Simulation summary

With LAK, we obtain for B2 AlIr (Pm-3m) a formation energy of -1.1 eV/atom. As measured, it has a formation enthalpy of -185 kJ/mol (give or take 0.018, by direct synthesis calorimetry).

With DFT (PBEsol), we obtain for cubic VW3 (Fm-3m) a formation energy of -0.1 eV/atom.

With DFT (PBE), we obtain for rock-salt InSb (Fm-3m) a formation energy of 0.0 eV/atom. Experiment gives InSb (F-43m) a formation enthalpy of -0.161 eV/atom (298 K).

With DFT (PBE), we obtain for rhombohedral YScAl2N4 (R-3m) a formation energy of -1.3 eV/atom.

With r2SCAN meta-GGA, we obtain for tetragonal ordered Ge0.375Si0.625 (P-4m2) (remark: doubtful: it includes the strain energy of another functional's geometry) a formation energy of 0.0 eV/atom.

With PET-MAD-S 1.6 (machine-learned potential), we obtain for tetragonal NbMo3 (P4/mmm) a formation energy of -0.1 eV/atom.

With TPSS, we obtain for B19 TiPt (Pmma) (remark: doubtful: it includes the strain energy of another functional's geometry) a formation energy of -0.9 eV/atom.

Calculations on rhombohedral nickel subsulphide with LAK (remark: doubtful: it includes the strain energy of another functional's geometry) yield a formation energy of -0.4 eV/atom. In experiments on Ni3S2 (R32), the formation enthalpy is -47.5 kcal/mol (298 K, H2-H2S equilibrium).

Calculations on orthorhombic WNbC2 (Pmm2) with revPBE (remark: doubtful: it includes the strain energy of another functional's geometry) yield a formation energy of -0.2 eV/atom.

Calculations on tetragonal Nb2HfCN2 (I4/mmm) with PET-OMAD-S (machine-learned potential) yield a formation energy of -1.2 eV/atom.

With SevenNet-l3i5 (machine-learned potential), we obtain for Ru2RhPt (I4/mmm) a formation energy of 0.0 eV/atom.

Calculations on Ti3Ta3Al2 (R32) with DFT (PBE) (remark: doubtful: it includes the strain energy of another functional's geometry) yield a formation energy of -0.2 eV/atom.